Simulation summary

compound; symmetry; system; functional; result; experimental value
CaFeCoC2; I-4m2; -; HISS; calculated electronic band gap 0.00 eV; -
CsZnP; P-6m2; uniaxial strain ∥ [1-100]: -2.4%; r²SCAN0+SOC; cell volume per atom 27.8 Å³/atom; -
Sc3Zr2N4; R-3m; -; DFT-r2SCAN; E_form -1.88 eV/atom; -
KBe2BO3F2; R32; -; DFT-PBEsol; calculated electronic band gap 6.16 eV; optical gap = 9.7 eV (7 K, lowest)
Nb3B4; Immm; uniaxial strain ∥ [100]: +2.4%; PET-OMat-S (machine-learned potential); "energy difference ΔE with respect to the unstrained lattice 8.621 meV atom⁻¹; uniaxial stress (tension positive) 10.53 GPa"; -
Sc3Ru2Zn4; C2/m; -; DFT-r2SCAN; cell volume per atom 16.6 Å³/atom; -
ZrSn2PtSe8; P2/m; -; PBE0; calculated electronic band gap 1.61 eV; -
C6H6Se6; P21/c; on the lattice of C6H6S6; PBEsol+D3; hole effective mass (harmonic mean over directions) 1.350 m_0; -